{"compound": "cubic GeF3", "space_group": "Pm-3m, no. 221", "method": "r²SCAN", "rms Fermi velocity [10⁵ m/s]": 8.31, "ħω_p,a [eV]": 4.11, "ωp,b [eV]": 4.11, "ωp,c [eV]": 4.11}
{"compound": "Hf4AsN4Br2", "space_group": "R-3m", "system": "gap: HSE06, wavelength: 248, period: 100, width: 27, height: 75", "method": "r2SCAN+D4, with independent particles", "film refractive index at 248 nm": 2.88, "film extinction coefficient at 248 nm": 1.52}
{"compound": "orthorhombic Pb4Sn2Ta2O13(101) surface", "space_group": "Imm2, no. 44", "method": "r²SCAN", "surface formation energy [J/m^2]": 0.89}
{"compound": "C15 YFe2", "space_group": "Fd-3m", "method": "r²SCAN", "E_form [eV/atom]": 0.04}
{"compound": "HfSn2Se4", "space_group": "Pbam", "method": "r2SCAN+rVV10", "V/N [Å³ per atom]": 28.4}
{"compound": "tetragonal Fe2CoRh(102) surface", "space_group": "P4/mmm, no. 123", "method": "r²SCAN", "vacuum work function [eV]": 4.82}
{"compound": "cubic CoSbS (cobalt antimony sulfide)", "space_group": "P213, no. 198", "system": "(211) slab, no spin", "method": "r2SCAN+rVV10", "remark": "may be polar", "surface formation energy [J/m^2]": 1.48}
{"compound": "orthorhombic Ti5HgB8", "space_group": "Pmmm, no. 47", "method": "r²SCAN", "V/N [Å³ per atom]": 9.9}
{"compound": "monoclinic CaB2O4 (calcium metaborate)", "space_group": "P21, no. 4", "method": "r²SCAN", "V/N [Å³ per atom]": 9.0, "lab value": "CaB2O4 (Pccn): volume = 10.35 Å³/atom (diffraction)"}
{"compound": "TaV3O8", "space_group": "Immm", "method": "r2SCAN+U", "modulus of elasticity in shear [GPa]": 101, "E-modulus [GPa]": 265}
{"compound": "rhombohedral Mg3B4O", "space_group": "R-3m, no. 166", "method": "r²SCAN", "E_form [eV/atom]": -0.85}
{"compound": "tetragonal Sr2Ac3N3H4", "space_group": "I4/mmm, no. 139", "method": "HSE", "theoretical direct gap Eg^dir [eV]": 1.28}
{"compound": "orthorhombic Rb3Na2Hg9", "space_group": "Immm, no. 71", "method": "r²SCAN", "B0 [GPa]": 17}
{"compound": "orthorhombic HfZrSb", "space_group": "Pnma, no. 62", "method": "r²SCAN", "magnetic moment [μB/atom]": 0.00}
{"compound": "rhombohedral GaGeCN(11-26) surface", "space_group": "R3m, no. 160", "method": "r²SCAN", "remark": "may be polar", "surface formation energy [J/m^2]": 2.52}
{"compound": "Pd7Se2", "space_group": "P21/c", "method": "r²SCAN", "V/N [Å³ per atom]": 15.8, "lab value": "volume = 15.46 Å³/atom (diffraction)"}